Calculated properties

Within HISS, the orthorhombic-I zirconia(010) surface (space group Pbca) (slab thickness = 5.0 Å) is found to have a calculated E_g^dir of 6.018 eV. When bulk ZrO2 (monoclinic, P21/c) is measured, the smallest direct gap is 5.3 eV (electron energy loss spectroscopy).
the monoclinic Al5As3Sb2(010) surface (space group Cm) (slab thickness = 8.3 Å) was studied in DFT-PBEsol, where its calculated E_g^dir equals 1.066 eV.
Within r²SCAN+rVV10, the half-Heusler VRuSb(110) surface (slab thickness = 10.6 Å) (remark: doubtful: the gap is so narrow that the bands may be crossed or inverted) is found to have a calculated E_g^dir of 0.246 eV.
Within GW (G0W0@r²SCAN), tetragonal RbLi2F3 (space group I4/mmm) is found to have a calculated E_g^dir of 11.35 eV.
the trigonal YAgS2(11-20) surface (space group P3m1) (slab thickness = 6.0 Å) was studied in DFT-HSE06, where its calculated E_g^dir equals 3.153 eV.
The (11-20) surface of KLaS2 (space group R-3m) (4.2 Å film) was studied in DFT (LDA), where its calculated E_g^dir equals 2.804 eV.
SrGaAlSe4 (space group P4/nbm) was studied in TASK, where its calculated E_g^dir equals 3.249 eV.
A nanosheet of monoclinic Sn2PtS5Se (space group Cm) (2-layer slab) was studied in MS-B86bl, where its calculated E_g^dir equals 1.673 eV.